First-principles data

YSe2 (Immm) was studied in r2SCAN-L (remark: doubtful: it includes the strain energy of another functional's geometry), where its formation energy from the elements equals -1.70 eV/atom.
tetragonal NiPtAuZn (P4/mmm) (2/2 SL) was studied in PET-OMat-S (machine-learned potential), where its formation energy from the elements equals -0.23 eV/atom.
AlGaSSe2 (Imm2) (1 + 1 superlattice) was studied in RS-DDH, where its strong-absorption edge at α = 10 × 10⁴ cm⁻¹ equals 4.524 eV, its optical reflectance for 589 nm light equals 15.20 %, its refractive index n (λ = 589 nm) equals 2.278, its optical extinction coefficient at a wavelength of 589 nm equals 0.000, its refractive index n (λ = 193 nm) equals 2.892 and its optical extinction coefficient at a wavelength of 193 nm equals 1.496.
zinc-blende scandium nitride was studied in B1WC, where its calculated energy gap equals 3.62 eV. Measurements on ScN (rock salt, Fm-3m) find a band gap of 1.2 eV (ARPES).
orthorhombic CdHgZn4Se2Te4 (C222) (2/2 SL) was studied in PET-OMat-S (machine-learned potential), where its formation energy from the elements equals -0.33 eV/atom.
MgCdTeSe (P4/mmm) (1 + 1 superlattice) was studied in PET-OMAD-S (machine-learned potential), where its elastic modulus C44 equals 24.84 GPa, its frequency of the highest optical mode at Γ in the computed cell equals 201.2 1/cm, its Poisson's ratio (Hill) equals 0.284, its longitudinal sound velocity vl (polycrystalline) equals 4.109 km/s, its isotropic aggregate VS equals 2.256 km/s and its θD^el equals 259.5 K.
orthorhombic ordered Co2FeAl0.5Ga0.5 (Pmmn) (2/2 SL) was studied in HISS, where its calculated energy gap equals 0.00 eV.
NbMoSe4 (R3m) (1 + 1 superlattice) was studied in rev-vdW-DF2, where its formation energy from the elements equals -0.77 eV/atom.